DFT results

Q: What does AM05 give for ZnN6 (space group C2) (-3% biaxial strain in the (001) plane, other dimensions held) (remark: doubtful)?
A: The electron effective mass is 1.47 electron masses.

Task: estimate the PET-MAD-S 1.6+D3(BJ) (machine-learned potential) result for CCl3F3Si (space group No. 12).
Answer: volume 20 Å³ per atom
In experiments on it, the volume is 21.24 Å³/atom (diffraction).

Task: estimate the rVV10 result for TiTaSTe3 (space group P3m1) (on the lattice of ZrTaSTe3).
Answer: density of states within about 0.2 eV of the Fermi level 0.727 states/eV per atom

Q: What does DFT (r2SCAN) give for Cu8F6S (space group No. 148)?
A: The density is 6.027 g/cm³, the mean distance to the nearest neighbour is 1.987 Å, the lattice constant a is 7.857 Å, the lattice constant c is 10.12 Å and the mean distance from the Cu site to its first shell of neighbours is 2.178 Å.

Q: What does SevenNet-0 (machine-learned potential) give for BeCu3O4 (space group No. 215) (remark: without LO-TO splitting)?
A: The highest zone-center phonon is 631 cm⁻¹.

Task: estimate the SCAN0 result for ordered CoPSe0.75S0.25 (space group No. 146) (+3% biaxial strain parallel to (11-20)).
Answer: calculated smallest direct gap 2.955 eV

Task: estimate the hybrid DFT (HSE06) result for N3PSi2 (space group No. 4).
Answer: onset of strong absorption (10 per μm) 3.837 eV, reflectance at 589 nm 20.23 %, refractive index at 589 nm 2.635, extinction coefficient at 589 nm 0.000, refractive index at 193 nm 3.024 and extinction coefficient at 193 nm 1.359

Task: estimate the mBEEF result for Ca2O6PtRu (space group No. 12).
Answer: volume 11 Å³ per atom

Task: estimate the GAM result for IrMn3Ag2 (space group Pm).
Answer: density of states within about 0.2 eV of the Fermi level 0.604 states/eV per atom, spin polarisation near the Fermi level -27.67 % and largest spin moment on one atom 3.931 μB

Task: estimate the hybrid DFT (HSE06) result for rubidium tetrafluoroaurate (RbAuF4) (space group No. 123) (at p = 2.5 GPa).
Answer: density of states within about 0.2 eV of the Fermi level 0.091 states/eV per atom

Task: estimate the rev-vdW-DF2 result for F6NiTa (space group No. 12).
Answer: largest spin moment on one atom 0.993 μB

Task: estimate the PET-MAD-S 1.6 (machine-learned potential) result for ordered Hg0.6Zn0.4Se (space group No. 8).
Answer: volume 27 Å³ per atom

Q: What does HISS give for rubidium fluoride (RbF) (space group No. 160)?
A: The calculated band gap is 8.4 eV.
When RbF (rocksalt, Fm-3m) is measured, the band gap is 10.5 eV (80 K, direct, Γ15(3/2)-Γ1 interband threshold, optical absorption).

Task: estimate the DFT (PBEsol) result for AlCo2Cu2Ir (space group No. 44).
Answer: formation energy 0.1 eV per atom

Q: What does r2SCAN+D3(BJ)-ATM give for CuIn5 (space group No. 123) (-4.5% biaxial strain parallel to (100)) (remark: doubtful)?
A: The energy relative to the unstrained cell is 17.93 meV/atom.

Task: estimate the optB88-vdW result for ClFeO3Sr2 (space group No. 129) (constrained to the Ca2FeO3Cl lattice).
Answer: magnetic moment 0.6 μB per atom